Calculated properties

When Li3LaAs2 (P-3m1, trigonal) is calculated with DFT (PBEsol), the volume is 19 Å³ per atom. We ran DFT (LDA) on VGeO4 (I-4, tetragonal) and found that its volume is 16 Å³ per atom. When Cr2MoVN4 (P-6m2) (-0.75% biaxial strain in the (0001) plane) is calculated with hybrid DFT (HSE06), the volume is 8 Å³ per atom. We ran BEEF-vdW on C12H4I4Se2S4 (P-1, triclinic) (at 2 GPa) and found that its volume is 17 Å³ per atom. We ran DFT (PBEsol) on MgVBr6 (R-3, rhombohedral) and found that its volume is 25 Å³ per atom. We ran DFT (r2SCAN) on Li2TaO3 (C2/m, monoclinic) (Immm order) and found that its volume is 9 Å³ per atom. We ran DFT (r2SCAN) on Au7Cu (Cmmm, orthorhombic) and found that its volume is 17 Å³ per atom. We ran BEEF-vdW on FeCo2Ga (Fm-3m) (at 4.5 GPa) and found that its volume is 12 Å³ per atom. In experiments on FeCo2Ga (Fm-3m) at ambient pressure, the volume is 11.80 Å³/atom (diffraction). When La2Te2S (R-3m) (+3% biaxial strain in the (0001) plane) is calculated with rev-vdW-DF2, the volume is 36 Å³ per atom. We ran DFT (r2SCAN) on LaSc3O6 (Imm2) (+1% biaxial strain in the (010) plane) and found that its volume is 13 Å³ per atom. When Si3GeC4 (Cm, monoclinic) (Cm order with 33% unlike pairs) is calculated with DFT (PBEsol), the volume is 11 Å³ per atom. We ran SOGGA on Zr4Ni4LiAg (P4/mnc, tetragonal) and found that its volume is 16 Å³ per atom. When PtPd7 (Cmmm, orthorhombic) (+1.5% uniaxial strain along [001]) is calculated with GFN1-xTB (tight binding), the volume is 16 Å³ per atom. When Rb2Li2SeTe (P4mm, tetragonal) is calculated with hybrid DFT (HSE06), the volume is 30 Å³ per atom. When Mn3Fe3Co2Pd2 (P4mm) is calculated with PET-OMat-S (machine-learned potential), the volume is 13 Å³ per atom. We ran r2SCAN+D3(BJ) on Ge3S4Te2 (P3m1, trigonal) and found that its volume is 22 Å³ per atom. We ran DFT (r2SCAN) on MnFe6Ge (P-6m2) and found that its volume is 13 Å³ per atom. We ran hybrid DFT (HSE06) on Sn2CuTe2F2 (P-4m2) and found that its volume is 22 Å³ per atom. When V4GaSi (P4/mmm, tetragonal) is calculated with PET-MAD-S 1.6 (machine-learned potential), the volume is 13 Å³ per atom. We ran HSE12s+SOC on fergusonite lutetium niobate (-2% uniaxial strain along [010]) and found that its volume is 12 Å³ per atom. We ran PET-OMat-S (machine-learned potential) on MnNi2 (C2/m) (+0.75% uniaxial strain along [010]) and found that its volume is 11 Å³ per atom. When yttrium monophosphide (Fm-3m, cubic) is calculated with DFT (PBEsol), the volume is 22 Å³ per atom. When YP (Fm-3m) is measured, the volume is 22.69 Å³/atom (diffraction). When Co2Pt2Ni3 (C2/m, monoclinic) (+2.4% uniaxial strain along [010]) is calculated with HSE03, the volume is 13 Å³ per atom. We ran mBEEF on LaOs2Zn2C (P4/mmm, tetragonal) and found that its volume is 16 Å³ per atom.